## gamma-FeO2H (Cmc2_1)
r2SCAN+U results
maximum magnetic moment on an individual atom: 3.97 μB
magnetisation μ0M: 0.00 T
magnetic energy difference ΔE = E_other − EFM (lowest-energy other order): -105 meV per magnetic atom
measured: FeO2H (α (goethite), Pnma): ordered moment 4 μB (for Fe); FeO2H (goethite, Pnma): saturation magnetisation 0.0025 T (weak parasitic ferromagnetism, approximate)

## Ba2GdO4 (I4/mmm)
DFT (r2SCAN) results
maximum magnetic moment on an individual atom: 6.64 μB
magnetisation μ0M: 0.54 T
absolute DOS spin polarization at EF: 100 %
magnetic energy difference ΔE = E_other − EFM (lowest-energy other order): 16 meV per magnetic atom

## Co2As2O5 (P-1)
r2SCAN+U results
remark: the magnetic order is undecided
maximum magnetic moment on an individual atom: 2.60 μB
magnetisation μ0M: 0.29 T
magnetic energy difference ΔE = E_other − EFM (lowest-energy other order): -3 meV per magnetic atom

## Mn2La2O3Se2 (I4/mmm)
DFT (r2SCAN) results
maximum magnetic moment on an individual atom: 3.92 μB
magnetisation μ0M: 0.00 T
magnetic energy difference ΔE = E_other − EFM (lowest-energy other order): -172 meV per magnetic atom
measured: ordered moment 4.5 μB (tetragonal layered, for Mn, neutron powder diffraction)

## V4Ni2O9 (Cc)
r2SCAN+U results
remark: the magnetic order is undecided
maximum magnetic moment on an individual atom: 1.65 μB
magnetisation μ0M: 0.16 T
magnetic energy difference ΔE = E_other − EFM (lowest-energy other order): -22 meV per magnetic atom

## Ga3Ba3Si (Imm2)
DFT (r2SCAN) results
remark: the magnetic order is undecided
maximum magnetic moment on an individual atom: 0.05 μB
magnetisation μ0M: 0.02 T
absolute DOS spin polarization at EF: 12 %

## Sc7Si2Te2 (Imm2)
r2SCAN+rVV10 results
remark: the magnetic order is undecided
maximum magnetic moment on an individual atom: 0.38 μB
magnetisation μ0M: 0.00 T
absolute DOS spin polarization at EF: 0.00 %
magnetic energy difference ΔE = E_other − EFM (lowest-energy other order): -1 meV per magnetic atom

## CeLaN2 (R-3m)
DFT (r2SCAN) results
remark: the magnetic order is undecided
maximum magnetic moment on an individual atom: 0.47 μB
magnetisation μ0M: 0.00 T
absolute DOS spin polarization at EF: 0.00 %
magnetic energy difference ΔE = E_other − EFM (lowest-energy other order): -2 meV per magnetic atom

## CrHfB4 (P6/mmm)
DFT (r2SCAN) results
maximum magnetic moment on an individual atom: 2.14 μB
magnetisation μ0M: 0.46 T
absolute DOS spin polarization at EF: 57 %
magnetic energy difference ΔE = E_other − EFM (lowest-energy other order): 33 meV per magnetic atom

## AlFe4Y (F-43m)
DFT (r2SCAN) results
maximum magnetic moment on an individual atom: 2.64 μB
magnetisation μ0M: 1.21 T
absolute DOS spin polarization at EF: 49 %
magnetic energy difference ΔE = E_other − EFM (lowest-energy other order): 19 meV per magnetic atom

## NiTaO3 (P-1)
r2SCAN+U results
maximum magnetic moment on an individual atom: 1.65 μB
magnetisation μ0M: 0.00 T
magnetic energy difference ΔE = E_other − EFM (lowest-energy other order): -15 meV per magnetic atom

## NiCO3 (R-3c)
r2SCAN+U results
maximum magnetic moment on an individual atom: 1.72 μB
magnetisation μ0M: 0.00 T
magnetic energy difference ΔE = E_other − EFM (lowest-energy other order): -4 meV per magnetic atom
measured: ordered moment 1.9 μB (for Ni, at 4.5 K, by neutron diffraction, on a powder)

## Mg2TiO5B (Pbam)
DFT (r2SCAN) results
maximum magnetic moment on an individual atom: 0.67 μB
magnetisation μ0M: 0.00 T
magnetic energy difference ΔE = E_other − EFM (lowest-energy other order): -22 meV per magnetic atom

## V13ZnO18 (P1)
r2SCAN+U results
maximum magnetic moment on an individual atom: 1.93 μB
magnetisation μ0M: 0.00 T
magnetic energy difference ΔE = E_other − EFM (lowest-energy other order): -90 meV per magnetic atom

## Zr4BN2 (R-3m)
DFT (r2SCAN) results
remark: the magnetic order is undecided
maximum magnetic moment on an individual atom: 0.05 μB
magnetisation μ0M: 0.04 T
absolute DOS spin polarization at EF: 40 %

## Sc2Ni4Ga3 (R-3m)
DFT (r2SCAN) results
remark: the magnetic order is undecided
maximum magnetic moment on an individual atom: 0.42 μB
magnetisation μ0M: 0.09 T
absolute DOS spin polarization at EF: 10 %
magnetic energy difference ΔE = E_other − EFM (lowest-energy other order): 0.0 meV per magnetic atom

## V3K2O8 fresnoite
r2SCAN+U results
remark: the magnetic order is undecided
maximum magnetic moment on an individual atom: 0.66 μB
magnetisation μ0M: 0.06 T
magnetic energy difference ΔE = E_other − EFM (lowest-energy other order): 0.0 meV per magnetic atom
measured: ordered moment 0.72 μB (single crystal, for V, 1.6 K, single-crystal neutron diffraction)

## Nb3Fe8Al (P3m1)
DFT (r2SCAN) results
remark: the magnetic order is undecided
maximum magnetic moment on an individual atom: 2.53 μB
magnetisation μ0M: 1.17 T
absolute DOS spin polarization at EF: 29 %
magnetic energy difference ΔE = E_other − EFM (lowest-energy other order): 2 meV per magnetic atom

## Co3Ge (P6_3/mmc)
DFT (r2SCAN) results
remark: the magnetic order is undecided
maximum magnetic moment on an individual atom: 1.56 μB
magnetisation μ0M: 1.13 T
absolute DOS spin polarization at EF: 49 %
magnetic energy difference ΔE = E_other − EFM (lowest-energy other order): 2 meV per magnetic atom

## Rb2TeF7 (C2/c)
DFT (r2SCAN) results
maximum magnetic moment on an individual atom: 0.15 μB
magnetisation μ0M: 0.00 T
magnetic energy difference ΔE = E_other − EFM (lowest-energy other order): -1 meV per magnetic atom

## Mn2VGa (Fm-3m)
DFT (r2SCAN) results
maximum magnetic moment on an individual atom: 3.38 μB
magnetisation μ0M: 0.93 T
absolute DOS spin polarization at EF: 5 %
measured: ordered moment 1.28 μB (for Mn, with roughly 8% anti-site disorder, at 6 K, by neutron diffraction), saturation moment per atom 0.47 μB (L21, at 4.2 or 5 K)

## KBa4O5 (I4/m)
r2SCAN+rVV10 results
remark: the magnetic order is undecided
maximum magnetic moment on an individual atom: 0.30 μB
magnetisation μ0M: 0.06 T
absolute DOS spin polarization at EF: 100 %
magnetic energy difference ΔE = E_other − EFM (lowest-energy other order): 1 meV per magnetic atom

## V2O4F (Cc)
r2SCAN+U results
maximum magnetic moment on an individual atom: 0.70 μB
magnetisation μ0M: 0.00 T
magnetic energy difference ΔE = E_other − EFM (lowest-energy other order): -4 meV per magnetic atom

## Pt2La5O12 (C2/m)
DFT (r2SCAN) results
remark: the magnetic order is undecided
maximum magnetic moment on an individual atom: 0.17 μB
magnetisation μ0M: 0.04 T
magnetic energy difference ΔE = E_other − EFM (lowest-energy other order): 0.0 meV per magnetic atom

## hexagonal Fe7C3
DFT (r2SCAN) results
maximum magnetic moment on an individual atom: 2.41 μB
magnetisation μ0M: 1.90 T
absolute DOS spin polarization at EF: 51 %
magnetic energy difference ΔE = E_other − EFM (lowest-energy other order): 63 meV per magnetic atom

## YZr4O9 (P1)
DFT (r2SCAN) results
remark: the magnetic order is undecided
maximum magnetic moment on an individual atom: 0.16 μB
magnetisation μ0M: 0.07 T
magnetic energy difference ΔE = E_other − EFM (lowest-energy other order): 0.0 meV per magnetic atom

## Nb4Na3O12 (P1)
DFT (r2SCAN) results
maximum magnetic moment on an individual atom: 0.64 μB
magnetisation μ0M: 0.00 T
magnetic energy difference ΔE = E_other − EFM (lowest-energy other order): -4 meV per magnetic atom

## URuSb (P-62m)
DFT (r2SCAN) results
remark: the magnetic order is undecided
maximum magnetic moment on an individual atom: 2.19 μB
magnetisation μ0M: 0.41 T
absolute DOS spin polarization at EF: 70 %
magnetic energy difference ΔE = E_other − EFM (lowest-energy other order): 4 meV per magnetic atom

## NbTe2 (P-6m2)
r2SCAN+rVV10 results
remark: the magnetic order is undecided
maximum magnetic moment on an individual atom: 0.62 μB
magnetisation μ0M: 0.06 T
absolute DOS spin polarization at EF: 25 %
magnetic energy difference ΔE = E_other − EFM (lowest-energy other order): 0.0 meV per magnetic atom

## Sc3CoSi2 (Pnma)
DFT (r2SCAN) results
remark: the magnetic order is undecided
maximum magnetic moment on an individual atom: 0.81 μB
magnetisation μ0M: 0.02 T
absolute DOS spin polarization at EF: 16 %
magnetic energy difference ΔE = E_other − EFM (lowest-energy other order): 0.0 meV per magnetic atom

## Nb2ScO6 (P2_1/c)
DFT (r2SCAN) results
remark: the magnetic order is undecided
maximum magnetic moment on an individual atom: 0.31 μB
magnetisation μ0M: 0.11 T
absolute DOS spin polarization at EF: 73 %
magnetic energy difference ΔE = E_other − EFM (lowest-energy other order): 0.0 meV per magnetic atom

## FeCo2Se4 (C2/m)
DFT (r2SCAN) results
maximum magnetic moment on an individual atom: 3.15 μB
magnetisation μ0M: 0.00 T
absolute DOS spin polarization at EF: 0.00 %
magnetic energy difference ΔE = E_other − EFM (lowest-energy other order): -45 meV per magnetic atom